DFT results

Mg₂Sc₂Ni (space group I4/mmm) (-2% biaxial strain parallel to (001)) was studied in DFT (LDA), where its average volume per atom equals 18.8 A^3/atom.
Within PET-MAD-S 1.6 (machine-learned potential), Ti₂SiGe (space group Pm) is found to have an average volume per atom of 15.4 A^3/atom.
AgGa7 (space group Fm-3m) was studied in HSE12, where its average volume per atom equals 18.1 A^3/atom.
Within DFT-r2SCAN, In₃AlP₃Sb (space group Cm) is found to have an average volume per atom of 26.4 A^3/atom.
As measured, NbS (P-6m2) has a volume of 15.55 Å³/atom (diffraction). Within DFT-PBEsol, NbS (space group P6̄m2) is found to have an average volume per atom of 15.1 A^3/atom.
MgTaRh₂ (space group Fm3̄m) was studied in DFT-PBEsol, where its average volume per atom equals 15.0 A^3/atom.
Within DFT-HSE06, Ag₂ZnGeTe₄ (space group I4̄2m) is found to have an average volume per atom of 30.9 A^3/atom.
Within DFT-r2SCAN, Ag₅In (space group R32) is found to have an average volume per atom of 17.9 A^3/atom.
In experiments on unstrained CuSbS2 (Pnma), the volume is 20.69 Å³/atom (diffraction). chalcostibite CuSbS2 (space group Pnma) (+3.6% uniaxial strain along [100]) was studied in DFT-HSE06, where its average volume per atom equals 21.5 A^3/atom.
Experimentally, Zr3GeO8 (I-42m) has a volume of 10.91 Å³/atom (diffraction). Zr₃GeO₈ (space group P4̄3m) was studied in DFT-r2SCAN, where its average volume per atom equals 10.8 A^3/atom.
Hg₂Zn₃S₂Se₃ (space group R3m) was studied in DFT-r2SCAN, where its average volume per atom equals 23.9 A^3/atom.
Mn₂Co₄Al₃In₃ (space group I4/mmm) was studied in r²SCAN+rVV10, where its average volume per atom equals 14.1 A^3/atom.
AuZnIn (space group F4̄3m) was studied in DFT-HSE06, where its average volume per atom equals 21.2 A^3/atom.
When unstrained AgAlS2 (I-42d) is measured, the volume is 20.80 Å³/atom (diffraction). Within DFT-PBEsol, chalcopyrite AgAlS2 (space group I-42d) (+1.2% biaxial strain in the (110) plane) is found to have an average volume per atom of 20.9 A^3/atom.
BaSn2O3 (space group Imma) was studied in SevenNet-l3i5 (machine-learned potential) (remark: doubtful: it relaxed to a cell whose proportions differ from the given one's by over 8%), where its average volume per atom equals 23.0 A^3/atom.
Within DFT-PBEsol, Ag2SnSTe2 (space group Cmc21) is found to have an average volume per atom of 29.1 A^3/atom.
CaInGe (space group P63/mmc) was studied in HISS, where its average volume per atom equals 24.2 A^3/atom.
Within DFT-HSE06, NbV₂Al (space group I4/mmm) is found to have an average volume per atom of 15.0 A^3/atom.
Within DFT-r2SCAN, Pb₂HgS₃ (space group Cmcm) is found to have an average volume per atom of 25.1 A^3/atom.
CuAu-ordered GaAlN₂ (pressurized to 5 GPa) was studied in r²SCAN+D3(BJ), where its average volume per atom equals 10.6 A^3/atom.
Within DFT-PBEsol, In₂Al₄Sb₃As₃ (space group P3m1) is found to have an average volume per atom of 27.6 A^3/atom.
Within DFT-r2SCAN, Cu₂HgTe₂ (space group Pmmn) is found to have an average volume per atom of 22.3 A^3/atom.
Ta₂PtAl₃ (space group R3̄m) was studied in r²SCAN+SOC, where its average volume per atom equals 15.4 A^3/atom.
Within DFT-PBEsol, Li₂LaAlO₄ (space group I4̄2m) (+0.8% biaxial strain parallel to (110)) is found to have an average volume per atom of 11.2 A^3/atom.
Within DFT-r2SCAN, BaTiAs₂ (space group P6₃/mmc) (+3.6% biaxial strain parallel to (0001)) is found to have an average volume per atom of 25.7 A^3/atom.
Within GFN1-xTB (tight binding), WRh₇ (space group Fm3̄m) is found to have an average volume per atom of 14.4 A^3/atom.
Within DFT-HSE06, In₂AlGaSbAs₃ (space group Cm) is found to have an average volume per atom of 27.1 A^3/atom.
ScRhCuMg (space group F-43m) was studied in LAK, where its average volume per atom equals 16.5 A^3/atom.
Within PET-OMAD-S (machine-learned potential), Sr₂PtPd (space group Fm3̄m) is found to have an average volume per atom of 23.9 A^3/atom.
TiCoCuAl (space group Pmm2) was studied in DFT-PBEsol, where its average volume per atom equals 12.8 A^3/atom.
When unstrained PbTe (Fm-3m) is measured, the volume is 33.73 Å³/atom (diffraction). Within DFT-r2SCAN, rock-salt PbTe (space group Fm-3m) (+2.4% uniaxial strain along [111]) is found to have an average volume per atom of 35.2 A^3/atom.
In the lab, unstrained Cr3Si (Pm-3n) shows a volume of 11.81 Å³/atom (diffraction). Within DFT-PBEsol, Cr₃Si (space group Pm3̄n) (-2.4% biaxial strain parallel to (001)) is found to have an average volume per atom of 10.7 A^3/atom.